Simulation summary

compound & symmetry & case & functional & result & experiment \\
\hline
Y$_{4}$ScSi$_{3}$ (yttrium scandium silicide) & P$\bar{3}$1m, trigonal & wavelength: 633, thickness: 10 & r²SCAN, from the optical spectrum & Drude plasma frequency 1.77 eV & - \\
intermetallic SrPd$_{2}$Cd$_{2}$ & I4/mmm, tetragonal & - & r2SCAN & r2SCAN electron-phonon resistivity at 300 K in the lowest-resistivity direction 7.57 micro-ohm cm; resistivity anisotropy ρ$_{max}$/ρ$_{min}$ (r2SCAN) 1.47; electrical resistivity due to phonon scattering at 77 K, calculated with Ziman's formula and the r2SCAN functional 1.74 micro-ohm cm; temperature coefficient of resistivity (TCR) due to electron-phonon scattering at 300 K, calculated with r2SCAN 0.34 % per K; Drude relaxation time at 300 K 23.5 fs; r2SCAN plasma frequency 4.96 eV & - \\
monoclinic lanthanum dititanate & - & - & HSE06 & computed band gap 4.48 eV & optical gap = 4.0 eV \\
Nb$_{3}$Ni$_{2}$Rh$_{4}$B$_{6}$ (niobium nickel rhodium boride) & P1, triclinic & - & r2SCAN & computed band gap 0.00 eV & - \\
Zn3In2Se6 & R3 & - & HSE06 & computed band gap 1.89 eV & - \\
strontium monohydride (SrH) & P4/nmm, tetragonal & - & vdW-DF3-opt2 & magnetization M 0.00 μB/atom & - \\
wolframite InTaO4 & P2/c & - & optB86b-vdW & magnetization M 0.00 μB/atom & - \\
intermetallic RhSn$_{2}$ & Fm$\bar{3}$m, cubic & - & r2SCAN & formation energy -0.41 eV/atom & - \\
YOBr & P4/nmm & - & r²SCAN, averaged at 300 K & ⟨m$_{h}$*⟩ 1.83 m0 & - \\
A15 V$_{3}$Pt & - & - & PBEsol & V/N 13.4 Å³/atom & volume = 13.89 Å³/atom (diffraction) \\
Ca2PbO4 & Pbam & - & HSE06 & V/N 13.8 Å³/atom & volume = 13.73 Å³/atom (diffraction) \\
Ca$_{2}$CuN$_{2}$ (calcium copper nitride) & I4/mmm, tetragonal & - & r²SCAN, from the optical spectrum & Drude plasma frequency 1.91 eV & - \\
CuHgSeCl & Pbam, orthorhombic & - & r²SCAN+D4 & V/N 23.6 Å³/atom & volume = 23.54 Å³/atom (diffraction) \\
LiSrAuSnP & P3m1, trigonal & - & r2SCAN & magnetization M 0.00 μB/atom & - \\
Cr$_{4}$TaN$_{5}$ (chromium tantalum nitride) & P$\bar{6}$m2, hexagonal & - & r2SCAN & electron density-of-states effective mass 2.37 m0; m*$_{e}$ along the lightest axis 0.65 m0; heaviest principal electron mass 3.26 m0; splitting between the lowest and next conduction bands at the conduction band minimum 0.02 eV; valence-band DOS effective mass 0.50 m0; effective hole mass m$_{h}$* along the direction of smallest mass 0.26 m0 & - \\
intermetallic Ti$_{6}$AgCd & Pm$\bar{3}$, cubic & - & r2SCAN & largest site-resolved magnetic moment 0.44 μB; magnetisation μ$_{0M}$ 0.00 T; spin polarization ratio at the Fermi energy (absolute value) 0.0 %; energy advantage of parallel spin alignment over the best alternative arrangement -5 meV per magnetic atom & - \\
LiGe (lithium germanide) & P4/mmm, tetragonal & wavelength: 633, thickness: 10 & PBEsol & lowest principal plasma energy 7.05 eV; intermediate principal plasma energy normalized to the largest 1; R at 633 nm 88 %; plasmonic quality factor −ε$_{1}$/ε$_{2}$ at 633 nm 3.13; L* 91; CIELAB a* 4 & - \\
BaSnS$_{2}$ (barium tin sulfide) & P2$_{1}$/c, monoclinic & - & HSE06 & computed smallest direct band-gap energy E$_{g}$,dir 2.44 eV; computed band gap with SOC 2.31 eV & band gap = 2.4 eV (monoclinic) \\
Zr$_{6}$RhTe$_{2}$ (zirconium rhodium telluride) & P$\bar{6}$2m, hexagonal & - & r²SCAN, from the optical spectrum & Drude plasma frequency 3.21 eV & - \\
BiSe & Fm-3m & - & r²SCAN+rVV10 & magnetization M 0.00 μB/atom & - \\
CaAl$_{2}$Se$_{4}$ (calcium aluminum selenide) & I422, tetragonal & - & r²SCAN with independent particles and G0W0's gap, at long wavelengths & Δn(ω→0) in the IPA 0.095; zero-frequency IPA refractive index n(0) 2.24 & - \\
Li$_{2}$CuSi$_{2}$ (lithium copper silicide) & I4$_{1}$/amd, tetragonal & - & isotropic Eliashberg theory in r²SCAN & superconducting critical temperature T$_{c}$ (isotropic Migdal–Eliashberg, r2SCAN) 0.0 K & - \\
intermetallic KNaAu & Pnma, orthorhombic & - & r2SCAN & formation energy -0.24 eV/atom & - \\
intermetallic LiCaAl$_{4}$ & F$\bar{4}$3m, cubic & - & r2SCAN & magnetization M 0.00 μB/atom & - \\